First-principles data

At the DFT (r2SCAN) level, Li2MnN2 (P-3m1) shows a length of lattice vector a of 3.000 Å and a lattice parameter c of 5.304 Å. At the DFT (PBE) level, the S_B defect (site 2 of 3) in hexagonal MoB2 (No. 194) (1 in 32) shows a length of lattice vector a of 3.037 Å, a lattice parameter c of 14.07 Å, an average distance from the dopant site to its 3 nearest neighbors of 1.873 Å and a per-atom volume change ΔV/V0 of 1.791 %. At the DFT (PBEsol) level, rhombohedral Sn2SeTe (No. 166) shows a length of lattice vector a of 4.332 Å, a lattice parameter c of 21.12 Å, a crystallographic density Dx of 6.444 g/cc, a mean distance to the closest neighbouring atom of 3.025 Å and a shortest interatomic distance of 2.989 Å. At the DFT (PBEsol) level, Ni2Zn2SbAs (P4mm) shows a length of lattice vector a of 3.569 Å and a lattice parameter c of 6.869 Å. At the DFT (PBEsol) level, tetragonal Sr3Sc2Cu2O5S2 (No. 139) shows a length of lattice vector a of 4.051 Å and a lattice parameter c of 25.62 Å. Experiment gives it a = 4.076, c = 25.985 Å (diffraction). According to DFT (PBE), Pb5S4Te (C2/m) has a length of lattice vector a of 14.31 Å, a b lattice parameter of 4.320 Å, a lattice parameter c of 10.63 Å, a crystallographic density Dx of 7.500 g/cc, a mean distance to the closest neighbouring atom of 2.989 Å and a lattice angle β of the conventional cell of 119.5 degrees. According to DFT (PBEsol), LiAlO2 (P41212) has a length of lattice vector a of 5.171 Å, a lattice parameter c of 6.258 Å, a crystallographic density Dx of 2.617 g/cc, a mean distance to the closest neighbouring atom of 1.806 Å and a shortest interatomic distance of 1.761 Å. In experiments on LiAlO2 (P41212), a = 5.169, c = 6.268 Å (γ) and the density is 2.55 g/cm³ (γ). According to DFT (PBEsol), cubic Mg2OsH6 (No. 225) has a length of lattice vector a of 6.613 Å, a crystallographic density Dx of 5.625 g/cc, a mean distance to the closest neighbouring atom of 1.838 Å and a shortest interatomic distance of 1.695 Å. Measurements on Mg2OsH6 (Fm-3m) find a = 6.683 Å (K2PtCl6 type, powder, X-ray and neutron diffraction). At the DFT (PBE) level, the Cl_Se defect in triclinic BiSbSeTe2 (No. 2) (1 in 6) shows a length of lattice vector a of 4.339 Å, a b lattice parameter of 7.563 Å, a lattice parameter c of 10.86 Å, an average distance from the dopant site to its 3 nearest neighbors of 2.978 Å and a per-atom volume change ΔV/V0 of 0.083 %. At the DFT (PBEsol) level, the Si_As defect (site 1 of 8) in monoclinic InGa3As4 (No. 8) (1 in 24) shows a length of lattice vector a of 7.057 Å, a b lattice parameter of 4.075 Å, a lattice parameter c of 26.76 Å, an average distance from the dopant site to its 4 nearest neighbors of 2.402 Å and a per-atom volume change ΔV/V0 of -0.324 %. According to DFT (r2SCAN), the Bi_Pt defect in tetragonal Rb2PtCl4 (No. 123) (1 in 4) has a length of lattice vector a of 7.356 Å, a lattice parameter c of 4.291 Å, an average distance from the dopant site to its 4 nearest neighbors of 2.722 Å and a per-atom volume change ΔV/V0 of 2.404 %. At the DFT (PBE) level, rhombohedral YInN2 (No. 166) shows a length of lattice vector a of 3.441 Å, a lattice parameter c of 16.17 Å, a crystallographic density Dx of 6.961 g/cc, a mean distance to the closest neighbouring atom of 2.400 Å and a shortest interatomic distance of 2.399 Å. According to DFT (PBE), cubic Ni (No. 225) has a length of lattice vector a of 3.518 Å. In experiments on it, a = 3.524 Å (fcc). According to DFT (PBEsol), tetragonal CaAgNiP2 (No. 119) has a length of lattice vector a of 4.034 Å, a lattice parameter c of 9.801 Å, a crystallographic density Dx of 5.593 g/cc, a mean distance to the closest neighbouring atom of 2.468 Å and a shortest interatomic distance of 2.219 Å. At the r2SCAN+D3(BJ) level, the Se_Cl defect in SiS2-type BeCl2 (12.5% Se) shows a length of lattice vector a of 5.070 Å, a b lattice parameter of 9.985 Å, a lattice parameter c of 5.227 Å, an average distance from the dopant site to its 2 nearest neighbors of 2.207 Å and a per-atom volume change ΔV/V0 of 2.004 %. According to DFT (PBE), the Ge_P defect in tetragonal In2PN (No. 115) (1 in 8) has a length of lattice vector a of 3.873 Å, a lattice parameter c of 5.604 Å, an average distance from the dopant site to its 4 nearest neighbors of 2.591 Å and a per-atom volume change ΔV/V0 of 0.906 %. At the DFT (PBEsol) level, hexagonal HfMoN2 (No. 187) shows a length of lattice vector a of 2.928 Å and a lattice parameter c of 5.766 Å. At the DFT (r2SCAN) level, the Ca_Y defect in monoclinic YNbO4 (No. 13) (1 in 4) shows a length of lattice vector a of 5.102 Å, a b lattice parameter of 5.450 Å, a lattice parameter c of 5.344 Å, an average distance from the dopant site to its 8 nearest neighbors of 2.428 Å and a per-atom volume change ΔV/V0 of 0.976 %. According to DFT (PBEsol), tetragonal HfSnSi2O8 (No. 119) has a length of lattice vector a of 6.548 Å, a lattice parameter c of 6.009 Å, a crystallographic density Dx of 6.205 g/cc, a mean distance to the closest neighbouring atom of 1.713 Å and an avg. distance from Hf to its 8 NNs of 2.171 Å. At the DFT (PBE) level, L12 PdPt3 shows a length of lattice vector a of 3.956 Å, a crystallographic density Dx of 18.56 g/cc, a mean distance to the closest neighbouring atom of 2.797 Å and a shortest interatomic distance of 2.797 Å. According to DFT (PBEsol), monoclinic AuAg2 (No. 8) has a length of lattice vector a of 14.83 Å, a b lattice parameter of 2.878 Å and a lattice parameter c of 10.65 Å. At the DFT (r2SCAN) level, trigonal BaSi2 shows a length of lattice vector a of 4.057 Å and a lattice parameter c of 5.378 Å. Measurements on it find a = 4.061, c = 5.293 Å (polycrystal, powder XRD). At the DFT (PBEsol) level, monoclinic KHS (No. 11) shows a length of lattice vector a of 4.279 Å, a b lattice parameter of 4.870 Å, a lattice parameter c of 6.498 Å, a crystallographic density Dx of 1.806 g/cc, a mean distance to the closest neighbouring atom of 1.874 Å and a lattice angle β of the conventional cell of 101.5 degrees. Experiment gives it a = 4.306, b = 4.91, c = 6.538 Å (4 K, neutron powder diffraction, on the paper's own axes). Experiment gives KHS (trigonal, R-3m) a density of 1.7 g/cm³. According to DFT (PBEsol), tetragonal Al2BP3 (No. 119) has a length of lattice vector a of 3.597 Å, a lattice parameter c of 16.05 Å, a crystallographic density Dx of 2.522 g/cc, a mean distance to the closest neighbouring atom of 2.203 Å and a shortest interatomic distance of 2.090 Å. According to DFT (PBE), β-Si3N4 (No. 176) has a length of lattice vector a of 7.686 Å and a lattice parameter c of 2.934 Å. Experimentally, Si3N4 (P63/m) has a = 7.607, c = 2.909 Å (β, hexagonal). According to DFT (PBE), the Li_Ni defect in gaspéite (NiCO3) (1 in 8) has a length of lattice vector a of 4.623 Å, a lattice parameter c of 14.91 Å, an average distance from the dopant site to its 6 nearest neighbors of 2.162 Å and a per-atom volume change ΔV/V0 of -0.334 %. At the DFT (PBEsol) level, trigonal SnSi5 (No. 156) shows a length of lattice vector a of 3.971 Å and a lattice parameter c of 9.745 Å. According to DFT (PBEsol), monoclinic Rb3InS3 (No. 12) has a length of lattice vector a of 8.901 Å, a b lattice parameter of 13.55 Å and a lattice parameter c of 7.837 Å. At the DFT (PBEsol) level, the Au_Pt defect in tetragonal PtPdSi (No. 119) (1 in 8) shows a length of lattice vector a of 4.050 Å, a lattice parameter c of 5.598 Å, an average distance from the dopant site to its 4 nearest neighbors of 2.522 Å and a per-atom volume change ΔV/V0 of 0.937 %. According to DFT (PBE), the Ta_Nb defect in hexagonal NbAs (No. 187) (1 in 18) has a length of lattice vector a of 3.421 Å, a lattice parameter c of 3.491 Å, an average distance from the dopant site to its 6 nearest neighbors of 2.636 Å and a per-atom volume change ΔV/V0 of -0.024 %. According to DFT (PBEsol), hexagonal CuInO2 (No. 194) (under -3.6% of biaxial strain in the (0001) plane) has a length of lattice vector a of 3.181 Å and a lattice parameter c of 11.80 Å. At the rev-vdW-DF2 level, monoclinic NiPO3 (No. 12) (remark: not the ground state) shows a length of lattice vector a of 4.907 Å, a b lattice parameter of 8.412 Å and a lattice parameter c of 5.416 Å.